Calculated properties

Li2ZnSiS4 (space group I-42m) by r2SCAN -> volume 19.1 Å³/atom
CsYSnCl6 (space group P312), -1.5% biaxial strain parallel to (0001) by PBEsol -> volume 36.5 Å³/atom
InGa4P4Sb (space group R3m) by PBEsol -> volume 22.7 Å³/atom
Ba2AsI (space group R3m) by r2SCAN -> volume 42.3 Å³/atom
Rb2TeBr4I2 (space group I4/m) by HSE06 -> volume 40.7 Å³/atom
TiPdAl (space group P63/mmc), +1% biaxial strain in the (0001) plane by OFR2 -> volume 15.2 Å³/atom
Ti3Fe2Pd (space group P4/mmm) by GAM -> volume 13.9 Å³/atom
MnNi2 (space group Fd-3m) by OFR2 (remark: not the ground state) -> volume 11.8 Å³/atom
In3Al2P4Sb (space group R3m), +4.5% biaxial strain parallel to (0001) by HSE06 -> volume 26.8 Å³/atom
Ba3SrMg2S6 (space group Cm) by PET-OMat-S (machine-learned potential) -> volume 28.0 Å³/atom
ordered Sn0.5Ge0.125Si0.375 (space group Cm) by SG4 -> volume 27.1 Å³/atom
Ta3Ag (space group Pm-3n) by LDA -> volume 16.9 Å³/atom
Cu2HgPbSSe3 (space group Cm) by r²SCAN+SOC -> volume 24.5 Å³/atom
Al3GaN2As2 (space group Amm2) by r2SCAN -> volume 15.8 Å³/atom
rhombohedral LaGaO3 (space group R-3c), +3.6% biaxial strain parallel to (0001) by AM05 -> volume 12.3 Å³/atom [experiment: unstrained LaGaO3 (R-3c): volume = 11.91 Å³/atom (diffraction)]
VNi2Al3 (space group P4/mmm) by PBEsol -> volume 12.5 Å³/atom